GGA-PBEsol predicts that SrIn4AgPd2 in Immm has a DOS within ~0.2 eV of EF of 0.367 states/eV per atom, a modulus of rigidity (Hill average) of 28.02 GPa, an E_Hill of 74.50 GPa, a VRH Poisson's ratio of 0.330, a speed of sound (longitudinal, polycrystalline) of 3.652 km/s and a transverse sound velocity vt of the polycrystalline aggregate of 1.841 km/s. GGA-PBEsol gives SrCaHgF6 in Imm2 (remark: without LO-TO splitting) an ω_max(Γ) of 354 cm^-1. r2SCAN+SOC gives CuBiOTe in P4/nmm (+1.5% uniaxial strain along [100], other dimensions held) a theoretical band gap of 0.00 eV. As measured, unstrained CuBiOTe (P4/nmm) has a band gap of 0.4 eV (optical measurement). GW (G0W0@HSE06) predicts that ordered Sc0.2Ga0.4Al0.4N in R3m (+0.5% biaxial strain in the (0001) plane) has a theoretical direct gap Eg,dir of 4.109 eV.